DFT results

formula & space group & experiment & functional & result \\
\hline
Th$_3$N$_4$ & R$\bar{3}$m, no. 166 & a = 3.871, c = 27.385 Å (Al4C3 type, 298 K, X-ray powder diffraction) & r2SCAN0 & unit cell dimension a 3.858 Å; unit-cell edge length c 27.456 Å \\
Ba$_3$Ta$_2$Se$_9$ & P2$_1$/c, no. 14 & a = 7.358, b = 12.374, c = 17.593 Å (monoclinic Ba3TM2Se9 type, 273 K, single-crystal XRD, on the paper's own axes) & PBEsol & unit cell dimension a 7.249 Å; b-axis length 12.330 Å; unit-cell edge length c 17.443 Å; beta 97.31 degrees \\
HfAu$_2$ & I4/mmm, no. 139 & a = 3.527, c = 8.663 Å (MoSi2 type) & r2SCAN & unit cell dimension a 3.547 Å; unit-cell edge length c 8.711 Å \\
demicheleite-(I) (BiSI) & - & a = 8.46, b = 4.14, c = 10.15 Å (diffraction, on the paper's own axes) & vdW-DF3-opt2 & unit cell dimension a 8.500 Å; b-axis length 4.169 Å; unit-cell edge length c 10.303 Å \\